* LiGa6Si (space group Cmc21): phonons at Γ and the response to a field (r2SCAN+rVV10) zero-frequency dielectric constant ε(0) given to AMSET 24.0, polar phonon effective energy ħω_eff 16 meV
* VWMo (space group P3m1), (02-21)-oriented surface: r2SCAN meta-GGA surface energy σ 3.44 J/m^2
* Zn2Mo3O8 (space group P63mc), (10-10)-oriented surface: r2SCAN meta-GGA surface energy σ 2.09 J/m^2
* cubic SrVO3 (space group Pm-3m): DFT (PBEsol) V/N 11.1 Å³/atom; vs experiment: volume = 11.35 Å³/atom (diffraction)
* pyrochlore cadmium niobate: r2SCAN meta-GGA theoretical density 6.19 g cm⁻³, energy relative to the most stable decomposition products 13 meV atom⁻¹, atomisation energy per atom 5.52 eV atom⁻¹; vs experiment: density = 6.28 g/cm³ (cubic, 298 K)
* PtAu2Al6 (space group Immm): DFT (PBEsol) ΔEf -0.60 eV atom⁻¹
* CsAuSi2Br6 (space group Pa-3), window: 120 400: r2SCAN meta-GGA wavenumber of the most intense Raman band in the 120–400 cm⁻¹ region 181 cm-1, dS/dΩ of the strongest Raman line within 120–400 cm⁻¹ 520.4 10⁻⁹ per cm and steradian, total Raman dS/dΩ (non-LO modes, 120–400 cm⁻¹) 633.8 10⁻⁹ per cm and steradian, integrated intensity of the strongest Raman peak between 120 and 400 cm⁻¹ relative to the whole spectrum 36 %, frequency of the highest optical mode at q = 0 neglecting LO–TO splitting 469 cm-1
* Cd6InSb4I3 (space group I-4m2), (001)-oriented surface: r2SCAN+rVV10 ionization energy 5.27 eV